First-principles data

| crystal | space group | case | method | remark | result | experiment |
|---|---|---|---|---|---|---|
| Lu$_{3}$AlO$_{6}$ | No. 36 | under biaxial strain of +3.6% in the (100) plane | HSE06+BSE | - | real part of the complex refractive index at 589 nm with excitonic effects 2.015 | - |
| BiAs$_{7}$Te$_{12}$ | No. 6 | - | r2SCAN+D3(BJ) | - | density 5.979 g/cc; mean nearest-neighbour (NN) spacing 2.731 Å; cell parameter a 10.84 Å; lattice constant b 4.024 Å; c-axis lattice parameter 14.42 Å; β angle of the conventional unit cell 90.21 degrees | - |
| Zn$_{2}$Pd$_{3}$Pt$_{3}$ | No. 47 | - | DFT-HSE06 | - | volume per atom 14.8 Å^3/atom | - |
| Hf4GaS8 | F-43m | - | DFT-HSE06 | - | volume per atom 21.8 Å^3/atom | - |
| rhombohedral perovskite LaAlO$_{3}$ | - | - | TASK | - | median ħω of optical transitions 10.83 eV | - |
| CaTl$_{2}$Se$_{2}$O$_{8}$ | No. 166 | - | DFT-HSE06 | - | volume per atom 16.8 Å^3/atom | - |
| Ba$_{3}$NiRu$_{2}$Ir$_{3}$As$_{6}$ | No. 22 | (100) plane strained biaxially by +2.4%, remaining dimensions unchanged | DFT-HSE06 | - | calculated band gap E$_{g}$ 0.00 eV | - |
| Mn$_{2}$Co$_{2}$Al$_{7}$ | No. 12 | under biaxial strain of +2% in the (001) plane | PBEsol+DMFT | - | largest long-lived d-shell local moment in the paramagnetic state 1.827 μ_B; maximum short-time (τ = 0) d-shell moment 2.533 μ_B | - |
| V$_{2}$Co$_{4}$PtGeSi$_{4}$ | No. 107 | pressure: 2.5 GPa | DFT-PBEsol | - | magnetic moment 0.00 μB/atom | - |
| MnFe$_{2}$Si | No. 225 | under biaxial strain of +1.5% in the (001) plane | DFT-PBEsol | - | volume per atom 10.7 Å^3/atom | unstrained MnFe2Si (Fm-3m): volume = 10.92 Å³/atom (diffraction) |
| Sr$_{2}$PdH$_{4}$ | No. 139 | - | vdW-DF-cx | - | formation enthalpy -0.68 eV atom⁻¹ | - |
| C$_{7}$H$_{6}$N$_{2}$ | No. 4 | pressure: 1.5 GPa | DFT-r2SCAN | doubtful | conduction-band effective mass 2.82 mₑ | - |
| HfWSi$_{2}$C$_{4}$ | No. 156 | P3m1 ordering, 30% unlike pairs | DFT-PBEsol | - | average DOS within approximately ±0.4 eV of the Fermi level 0.325 states/eV per atom; energy relative to the P3m1 ordering with 20% unlike pairs 33.69 meV atom⁻¹ | - |
| Ni$_{4}$Cu$_{3}$ | No. 139 | under biaxial strain of +1.5% in the (001) plane | DFT-r2SCAN | - | cell parameter a 2.519 Å; c-axis lattice parameter 24.24 Å; density 9.183 g/cc; mean nearest-neighbour (NN) spacing 2.457 Å; minimum first-shell distance around Cu 2.505 Å; longest Cu bond length in the first coordination shell 2.527 Å | - |
| HfAuGeSi | No. 129 | - | DFT-PBEsol | - | calculated band gap E$_{g}$ 0.00 eV | - |
| NbCo$_{3}$Si$_{2}$ | No. 123 | with the lattice vectors of NbCo$_{3}$Al$_{2}$ | DFT (LDA) | - | average DOS within approximately ±0.2 eV of the Fermi level 0.858 states/eV per atom | - |
| InAl5As3Sb3 | P3m1 | - | DFT-HSE06 | - | volume per atom 27.0 Å^3/atom | - |
| beta-Al2TiO5 | Cmcm | +1.2% biaxial strain in the (001) plane | SevenNet-0 (machine-learned potential) | - | total energy per atom referenced to zero strain 3.236 meV atom⁻¹; mean biaxial stress (tension positive) 4.072 GPa | - |
| Mg$_{2}$La$_{3}$AlO$_{8}$ | No. 38 | - | MACE-MPA-0 (machine-learned potential) | - | volume per atom 13.3 Å^3/atom | - |
| ScPtCoCu | No. 47 | - | WC | doubtful: it includes the strain energy of another functional's geometry | formation enthalpy -0.51 eV atom⁻¹ | - |
| Ti$_{6}$Al$_{2}$O | No. 225 | - | SevenNet-0 (machine-learned potential) | without LO-TO splitting | highest optical phonon frequency at Γ 390 cm⁻¹ | - |
| 8H-SiC | - | under biaxial strain of -2.4% in the (11$\bar{2}$0) plane | DFT-HSE06 | - | calculated band gap E$_{g}$ 2.36 eV | unstrained SiC (8H, P63mc): band gap = 2.86 eV (indirect, exciton gap) |
| ordered InAs$_{0.2}$Sb$_{0.8}$ | No. 166 | pressure: 2 GPa | vdW-DF2 | - | calculated band gap E$_{g}$ 0.00 eV | - |
| CrRuPd$_{6}$ | No. 123 | - | DFT-HSE06 | - | calculated band gap E$_{g}$ 0.00 eV | - |
| C$_{10}$H$_{8}$N$_{6}$ | No. 4 | - | DFT (LDA) | - | direction-averaged hole mass m$_{h}$ (harmonic mean) 8.791 mₑ | - |
| NbW3Se8 | Imm2 | - | r2SCAN+rVV10 | - | average DOS within approximately ±0.4 eV of the Fermi level 0.261 states/eV per atom | - |
| Sc$_{4}$ZrZn$_{5}$ | No. 123 | - | WC | - | average DOS within approximately ±0.2 eV of the Fermi level 0.942 states/eV per atom | - |
| C$_{2}$H$_{7}$N$_{3}$S$_{2}$ | No. 2 | - | rVV10 | - | volume per atom 9.8 Å^3/atom | - |
| IrAg$_{2}$CuAl$_{4}$ | No. 156 | - | DFT-HSE06 | doubtful: it includes the strain energy of another functional's geometry | formation enthalpy -0.33 eV atom⁻¹ | - |
| Pd$_{5}$Cu$_{3}$ | No. 123 | with the lattice vectors of Au$_{5}$Cu$_{3}$ | DFT-PBEsol | - | average DOS within approximately ±0.2 eV of the Fermi level 1.245 states/eV per atom; G$_{Hill}$ 37.23 GPa; aggregate Young's modulus Y (VRH) 99.64 GPa; elastic stiffness c11 154.9 GPa; elastic stiffness c12 62.67 GPa; elastic stiffness c13 92.44 GPa | - |
| D024 TiPt$_{3}$ | No. 194 | under biaxial strain of +1% in the (0001) plane | r2SCAN-L | doubtful: the average over energy may be far from the value at the Fermi level itself, and can even change the other way | average DOS within approximately ±0.4 eV of the Fermi level 0.585 states/eV per atom | - |
| Pb$_{2}$CdSnTe$_{4}$ | No. 74 | Imma ordering, 62% unlike pairs | DFT-r2SCAN | - | volume per atom 32.5 Å^3/atom | - |